First-principles data

CsSmGeSe4 (P212121) (on the r2SCAN+rVV10 structure) was studied in PBEsol-1/2 (remark: 4f levels left out), where its calculated lowest direct bandgap equals 2.58 eV. Experiment gives it a band gap of 2.2 eV (orthorhombic).

Within HSE06 with spin-orbit coupling, Br9Cs3Sb2 (P-3m1) (on the r2SCAN+rVV10 structure) is found to have a calculated bandgap energy of 2.24 eV. Measurements on Br9Cs3Sb2 (P-3m1) find an optical gap of 2.52 eV (powder, absorption edge).

cubic Dy2O3 (on the r2SCAN structure) was studied in DD-r2SCANH (remark: 4f levels left out), where its calculated bandgap energy equals 6.62 eV. As measured, it has a band gap of 4.9 eV.

Within r2SCAN+D3, HoMnO3 (P6_3cm) (remark: 4f moments left out) is found to have a net spin moment of 0.27 μB per atom.

Within DD-RSH-CAM with spin-orbit coupling, alpha-Zn3P2 (P42/nmc) (on the r2SCAN structure) is found to have a calculated bandgap energy of 1.37 eV. In the lab, it shows a band gap of 1.5 eV (300 K, direct).

Cs2Hg3I8 (Cm) was studied in r2SCAN+rVV10, where its ΔE_f equals -0.80 eV atom⁻¹.

defect chalcopyrite CdIn2Te4 (I-4) (on the r2SCAN+rVV10 structure) was studied in DD-r2SCANH with spin-orbit coupling, where its calculated lowest direct bandgap equals 1.61 eV. Experimentally, it has a smallest direct gap of 1.25 eV.

Within vdW-DF3-opt2, O5Sb2 (C2/c) is found to have a calculated bandgap energy of 0.59 eV. When O5Sb2 (phase not stated) is measured, the band gap is 3.0 eV (anodic passive film on the metal).

Within revTPSS, P2Se5 (P2_1/c) is found to have an a-axis lattice constant of 7.037 Å, a lattice parameter b of 21.009 Å, a lattice parameter c of 5.822 Å and a β of 113.59 °.

Within revPBE, TbN (Fm-3m) is found to have a ΔE_f of -1.49 eV atom⁻¹. As measured, it has a formation enthalpy of -350 kJ/mol (powder, 298 K, oxide melt solution calorimetry).

rhombohedral Bi2Se3 (R-3m) was studied in r2SCANh, where its bulk modulus B_0 equals 25 GPa. Experimentally, it has a bulk modulus of 53 GPa (rhombohedral tetradymite, 300 K, high-pressure powder XRD).

Within BEEF-vdW, Al2NiY (Cmcm) is found to have a ΔE_f of -0.65 eV atom⁻¹.

palmierite-type O8P2Sr3 was studied in r2SCAN+D4, where its a-axis lattice constant equals 5.373 Å and its lattice parameter c equals 19.761 Å. In experiments on it, a = 5.378, c = 19.754 Å (diffraction).

Within HSE06, B2 LaMg is found to have an a-axis lattice constant of 3.980 Å. In the lab, it shows a = 3.965 Å (CsCl type, 298 K).

Within PBEsol, RbSb (P2_12_12_1) is found to have an a-axis lattice constant of 7.198 Å, a lattice parameter b of 7.296 Å and a lattice parameter c of 12.737 Å. In experiments on it, a = 7.315, b = 7.197, c = 12.815 Å (on the paper's own axes).

Within r²SCAN, fayalite (Fe2O4Si) is found to have a bulk modulus B_0 of 140 GPa. In the lab, it shows a bulk modulus of 136.7 GPa (300 K, isothermal, isotropic average).

A-La2O3 was studied in RPBE, where its G (polycrystalline average) equals 29.9 GPa, its effective isotropic Young modulus Y equals 82.0 GPa, its ν_iso equals 0.370, its c11 equals 182 GPa, its c12 equals 108 GPa and its c13 equals 70.6 GPa.

CuSO4 (Pnma) was studied in MS2, where its spin moment of copper equals 0.73 Bohr magnetons. In experiments on it, the ordered moment is 0.8 μB (CuSO4 type, for Cu, neutron diffraction).

B8Cd12Ge17O58 (P-4) (on the r2SCAN structure) was studied in B3LYP, where its calculated bandgap energy equals 4.07 eV. Measurements on B8Cd12Ge17O58 (phase not stated) find a band gap of 4.27 eV (powder).

NaCl-type HLi was studied in PBEsol, where its longitudinal wave velocity v_l equals 10.8 km/s, its v_T equals 7.31 km/s and its Debye characteristic temperature equals 1192 K. As measured, HLi (Fm-3m) has a longitudinal speed of sound of 10.67 km/s (polycrystal, 298 K, 6Li isotope, ultrasound), a transverse speed of sound of 6.7 km/s (polycrystal, 298 K, 7Li isotope, shock waves) and a Debye temperature of 1083 K (300 K, from elastic constants, from ultrasonic elastic constants).

CsCl-type TmCd (Pm-3m) was studied in LAK, where its bulk modulus B_0 equals 61 GPa.

Within HSE06, GeIn2Li2S6 (Cc) is found to have a calculated bandgap energy of 3.17 eV. As measured, GeIn2Li2S6 (Cc) has a band gap of 3.45 eV.

YNiSb (F-43m) (on the r2SCAN structure) was studied in HSE06 with spin-orbit coupling, where its calculated bandgap energy equals 0.38 eV.

o-BH4Li was studied in vdW-DF-cx, where its average volume per atom equals 8.6 Å3/atom.